Computed values

crystal, symmetry, method, volume per atom [A^3/atom], experiment
Y2Pa3C7, "I4/mmm, #139", DFT-r2SCAN, 15, -
Zr5Te4, "I4/m, #87", DFT-r2SCAN, 25, "volume 24.74 Å³/atom (293 K, diffraction)"
LiHf3Re2, "Fd-3m, #227", DFT-r2SCAN, 18, -
B2 YRh, -, DFT-r2SCAN, 20, volume 19.77 Å³/atom (diffraction)
LaNi3In2, "P6/mmm, #191", DFT-r2SCAN, 18, -
Tl7Ca2Cd12Te9F17, P-4m2, DFT-r2SCAN, 24, -
Ca4PbTi3O12, "P21, #4", DFT-r2SCAN, 12, -
ZrNbAl6, "Cmmm, #65", DFT-r2SCAN, 17, -
L12 trititanium aluminide, -, DFT-PBEsol, 16, "Ti3Al (P63/mmc): volume 16.72 Å³/atom (300 K, diffraction)"
Ta4C2N, "P63/mmc, #194", r2SCAN+rVV10, 12, -
Ti3WC, "Pm-3m, #221", DFT-r2SCAN, 14, -
orthorhombic tungsten semicarbide, -, DFT-r2SCAN, 12, -
Ti3P, P42/n, DFT-r2SCAN, 15, -
MgTa4N3, "R-3m, #166", DFT-r2SCAN, 13, -
HgTh6Te5, "P4/mmm, #123", r2SCAN+rVV10, 28, -
LuTc2SiC, Immm, DFT-r2SCAN, 15, -
LaCuO3, "R-3c, #167", r2SCAN+U, 12, volume 11.54 Å³/atom (diffraction)
Na2HfMn2As2O2, "I4/mmm, #139", DFT-r2SCAN, 16, -
Mn3Co4Al, "Im-3m, #229", DFT-r2SCAN, 11, -
HfW2GaC2, "P63/mmc, #194", DFT-r2SCAN, 13, -
Zn2SnGeN4, "Pmn21, #31", DFT-r2SCAN, 12, -
Tl2BeIn4F8, "P-4n2, #118", r2SCAN+rVV10, 21, -
Co2ZrAl, "Fm-3m, #225", DFT-r2SCAN, 14, -
Cr7C3, P63mc, DFT-r2SCAN, 9, Cr7C3 (Pnma): volume 9.63 Å³/atom (diffraction)